Calculations on Zr4TiIn3(100) surface [I4/mmm] (8.7 Å film) with DFT-r2SCAN yield a work function of 3.83 eV.
Calculations on delafossite ScAgO2 with HSEsol yield a calculated largest energy gap near the Fermi level of 3.578 eV and a calculated gap between the highest occupied and lowest unoccupied levels of 3.578 eV. In the lab, it shows an optical gap of 3.8 eV (powder, diffuse reflectance).
Calculations on WAgCu(110) surface [I4mm] (13.5 Å film) with HSE12 yield an electronic density of states near the Fermi level (within about 0.2 eV) of 0.433 states/eV per atom.
Calculations on an As_S center (2-fold site) in stibnite antimony sulfide (1 in 24) with r²SCAN+rVV10 (remark: doubtful: it includes the strain energy of another functional's geometry) yield an energy of substitution of 1.59 eV.
With DFT-r2SCAN, we obtain for a Vac_Al^{0} center in ordered CaGa0.5Al0.5 [Cmcm] (32-atom cell, from the pure elements) a formation energy E_f of 1.31 eV.
With DFT-HSE06, we obtain for a (100) thin film of CaCuP2 (about 10 Å thick (on the ordered crystal's own axes), with Y for the outermost Ca) a work function of 4.36 eV.
With DFT-r2SCAN, we obtain for PbSnSSe [Cm] a calculated Eg (direct) of 1.093 eV.
Calculations on CrWOs6 [P-3m1] with DFT-r2SCAN yield a mean atomic volume of 14.0 Å³ per atom.
With DFT-HSE06, we obtain for MnGaB(110) surface [Cmmm] (8.3 Å film) a calculated electronic band gap of 0.00 eV.
With DFT-HSE06, we obtain for the (11-20) surface of YCuSi [P-6m2] (8.1 Å film) a work function of 3.83 eV.
Calculations on an In_Si center in CsSiP2O7F [P2_1] (1 in 4) with r²SCAN+rVV10 yield a total magnetization of the cell of 1 Bohr magnetons and a maximum spin magnetic moment on a single atom of 0.138 Bohr magnetons.
Calculations on a Vac_S^{0} center in Hg4SSe2Te [I-42m] (32-atom cell) with r²SCANh yield a calculated largest energy gap near the Fermi level of 0.656 eV and a calculated gap between the highest occupied and lowest unoccupied levels of 0.656 eV.